Simulation summary

orthorhombic NiSbO2 (C222_1, #20), AFM, alternating (100) planes by DFT (PBEsol) => cell volume per atom 13.2 Å³/atom
orthorhombic scandium(III) telluride (Sc2Te3) (Fddd, #70), at a pressure of 1 GPa by r2SCAN meta-GGA => cell volume per atom 29.7 Å³/atom [experiment: Sc2Te3 (Fddd) at ambient pressure: volume = 29.41 Å³/atom (298 K, diffraction)]
trigonal Na2TeF6 (P312, #149) by MS2 => cell volume per atom 14.8 Å³/atom
tetragonal Ti5Mo4Ni (P4/mmm, #123) by r2SCAN meta-GGA => cell volume per atom 15.3 Å³/atom